Computed values

- GdBiFe2O6 in Pmc21: r²SCAN+U magnetic moment per atom 0.00 μB/atom
- iron niobium bromide FeNbBr6 in No. 2: r²SCAN+U E_form -0.89 eV per atom
- In2SbAs in P-4m2: r2SCAN meta-GGA modulus of rigidity 25 GPa, modulus of elasticity in tension 64 GPa
- cobalt manganese selenide CoMnSe2 in No. 7: r²SCAN+rVV10 atomic volume 22.0 A^3/atom
- sodium niobium sulfide NaNb2S4 in No. 156: r²SCAN+rVV10 atomic volume 19.2 A^3/atom
- yttrium indium chloride YIn3Cl6 in No. 14: r²SCAN+rVV10 atomic volume 29.1 A^3/atom
- LaMn3V4O12 in C2/m: PBE+U (remark: the magnetic order is undecided) magnetic moment per atom 0.50 μB/atom
- cesium gallium selenide CsGaSe2 in No. 15: r2SCAN meta-GGA atomic volume 35.0 A^3/atom
- Co1 La1 Mn1 O6 Y1 in No. 2: r2SCAN meta-GGA maximum magnetic moment on an individual atom 2.64 Bohr magnetons, saturation magnetic polarisation Js 0.61 T
- Ra3BaCo4O12 in Cm: r²SCAN+U density 7.76 g cm⁻³, formation energy ΔEcp relative to the most competing phases 121 meV atom⁻¹
- CoCrO4 in I-4: r2SCAN meta-GGA atomic volume 19.7 A^3/atom; vs measured: CoCrO4 (Cmcm): volume 11.92 Å³/atom (diffraction)
- wurtzite-stannite Ag2HgSnSe4: r2SCAN meta-GGA density 6.27 g cm⁻³, formation energy ΔEcp relative to the most competing phases -10 meV atom⁻¹, energy of cohesion 2.74 eV per atom, N(EF) 0.004 per eV per atom; vs measured: density 6.523 g/cm³ (orthorhombic, calculated from X-ray data)
- MoFeSi in Pnma: r2SCAN meta-GGA maximum magnetic moment on an individual atom 2.43 Bohr magnetons, saturation magnetic polarisation Js 0.00 T, absolute spin polarisation at the Fermi level 0.0 %, energy of the lowest non-ferromagnetic order relative to the ferromagnetic state -31 meV per magnetic atom
- lithium manganese bromide Li2MnBr4 in No. 141: a study of an altermagnet's splitting in HSE06 (with r²SCAN+U+rVV10's k-mesh correction) (remark: from a coarse k-mesh) average altermagnetic spin splitting (HSE06) 0.032 eV
- Cl1 O4 P1 Sn2 in No. 40: r2SCAN meta-GGA atomic volume 17.9 A^3/atom; vs measured: volume 17.37 Å³/atom (diffraction)
- manganese silver oxide MnAg7O2 in No. 12: r2SCAN meta-GGA maximum magnetic moment on an individual atom 2.95 Bohr magnetons, saturation magnetic polarisation Js 0.00 T, absolute spin polarisation at the Fermi level 0.0 %, energy of the lowest non-ferromagnetic order relative to the ferromagnetic state -60 meV per magnetic atom
- Ca3Ni4O8 in R-3m: r²SCAN+U density 4.71 g cm⁻³, formation energy ΔEcp relative to the most competing phases 70 meV atom⁻¹
- barium aluminum hydride BaAl2H8 in No. 166: r2SCAN meta-GGA E_form -0.27 eV per atom
- YMnSi in P4/nmm: GGA-PBE magnetic moment per atom 0.63 μB/atom
- potassium molybdenum oxide K2MoO4 in No. 12: r2SCAN meta-GGA magnetic moment per atom 0.00 μB/atom
- Ba3 Ga1 H5 Si1 in No. 160: r2SCAN meta-GGA atomic volume 20.7 A^3/atom
- U-Ta compound U2Ta in No. 191: PET-OMat, harmonic (on a structure that the potential relaxed and DFT didn't) frequency of the softest zone-centre optic mode with a machine-learning interatomic potential (negative when imaginary) 75 cm⁻¹, highest Γ-point phonon frequency without LO-TO splitting (machine-learning potential) 143 cm⁻¹, lowest vibrational wavenumber among modes that double the unit cell (machine-learned force field, negative when imaginary) -69 cm⁻¹, MLIP minimum phonon frequency ω_min (negative if imaginary, otherwise 0) -69 cm⁻¹, maximum phonon frequency (machine-learning potential) 176 cm⁻¹
- As2 Ba4 O1 in No. 107: r²SCAN+rVV10 density 5.22 g cm⁻³, formation energy ΔEcp relative to the most competing phases -30 meV atom⁻¹, energy of cohesion 4.36 eV per atom
- Mn4Sc3N8 in R-3m: r2SCAN meta-GGA E_form -1.11 eV per atom